formula & symmetry & system & functional & remark & magnetic moment [μB per atom] & experiment \\
\hline
LaBa3Ru2O9 & P63/mmc & - & DFT-r2SCAN & - & 0.33 & - \\
Ni & Fm$\bar{3}$m & - & DFT-r2SCAN & - & 0.69 & saturation moment per atom 0.6 μB (fcc) \\
FeTaSe$_2$Te$_2$ & P$\bar{6}$m2 & - & HSE03 & - & 0.21 & - \\
FeCl$_2$ & C2/m & in the unit cell of MnCl$_2$ & optB86b-vdW & - & 0.00 & unstrained FeCl2 (R-3m): saturation moment per atom 1.467 μB (single crystal, in a saturating field, 4.2 K, saturation magnetisation above the metamagnetic transition) \\
EuGeP$_2$ & P3m1 & - & DFT-PBEsol & - & 1.70 & - \\
CoPd$_3$Ni$_2$ & C2/m & - & DFT-PBEsol & - & 0.72 & - \\
CoAl & Pm$\bar{3}$m & in the unit cell of IrAl & DFT-PBE & - & 0.00 & - \\
Co$_2$PdPtCu$_4$ & P4mm & - & LAK & - & 0.54 & - \\
Fe$_3$Ni$_2$ & Fmmm & +0.5% equibiaxial strain in (001) & DFT-PBEsol & - & 1.66 & unstrained Fe0.6Ni0.4 (alloy, Fm-3m): saturation moment per atom 1.673 μB (5 K, SQUID magnetometry) \\
VAl$_3$O$_6$ & R3 & +2% equibiaxial strain in (0001) & DFT (LDA) & - & 0.20 & - \\
PdNiPt2O6 & Cmmm & - & DFT-r2SCAN & - & 0.00 & - \\
RuMnGa$_2$ & P4/mmm & under 6 GPa pressure & DFT-r2SCAN & doubtful & 0.78 & - \\